crystal & space group & case & functional & volume [Å³ per atom] & measured \\
\hline
AgZn$_{2}$GaO$_{4}$ & I$\bar{4}$2m, tetragonal & - & r²SCAN & 12.6 & - \\
Ti$_{6}$Ni$_{2}$N & C2/m, monoclinic & - & r²SCAN & 14.0 & - \\
CdBiSb & P1 & - & r2SCAN+rVV10 & 29.0 & - \\
Ti$_{16}$N & P$\bar{3}$m1, trigonal & no spin & r²SCAN & 16.5 & - \\
ErBi2O4Cl & P4/mmm & - & r²SCAN & 16.5 & volume 16.37 Å³/atom (diffraction) \\
Pt7InSi2 & I4/mmm & - & r²SCAN & 15.8 & - \\
Mg$_{4}$Cd$_{11}$BeTe$_{16}$ & I$\bar{4}$2m, tetragonal & - & HSEsol & 33.0 & - \\
Ba$_{2}$CoO$_{4}$ & Pnma, orthorhombic & - & r²SCAN & 16.8 & volume 16.52 Å³/atom (diffraction) \\
Sr2ThO4 & Pbam & no spin & r2SCAN+rVV10 & 16.8 & - \\
Ti$_{3}$AlB$_{4}$ & Pmmm, orthorhombic & - & r²SCAN & 10.2 & - \\
MnCo$_{7}$ & Im$\bar{3}$m, cubic & - & r²SCAN & 11.3 & - \\
Mn$_{2}$Ga$_{3}$ & I4/mmm, tetragonal & - & r²SCAN & 14.5 & - \\
HfMoAl & Amm2, orthorhombic & - & r²SCAN & 17.5 & - \\
Ge$_{8}$Te$_{7}$S & R3m, rhombohedral & - & r2SCAN+rVV10 & 26.6 & - \\
Ti$_{4}$GaC$_{2}$ & R$\bar{3}$m, rhombohedral & - & r²SCAN & 13.5 & - \\
NbCoGe & Pnma, orthorhombic & - & PBEsol & 13.7 & - \\
PaGeAs & I4/mmm, tetragonal & - & r²SCAN & 21.7 & - \\
Hf6CO & P-31c & - & r²SCAN & 17.6 & - \\
NaLi$_{7}$Mg$_{48}$Sc$_{8}$O$_{64}$ & I4/mmm, tetragonal & - & r²SCAN & 9.4 & - \\
Sc5O & C2/c & - & r²SCAN & 20.4 & - \\
CaW$_{53}$ & Pm$\bar{3}$m, cubic & no spin & r²SCAN & 16.0 & - \\
Ca$_{2}$Pd$_{2}$Sn & Fdd2, orthorhombic & - & r²SCAN & 23.2 & - \\
Cu$_{3}$NbTe$_{4}$ & I$\bar{4}$2m, tetragonal & - & r2SCAN+rVV10 & 26.6 & - \\
Ti$_{35}$Re & P$\bar{6}$m2, hexagonal & - & r²SCAN & 17.2 & - \\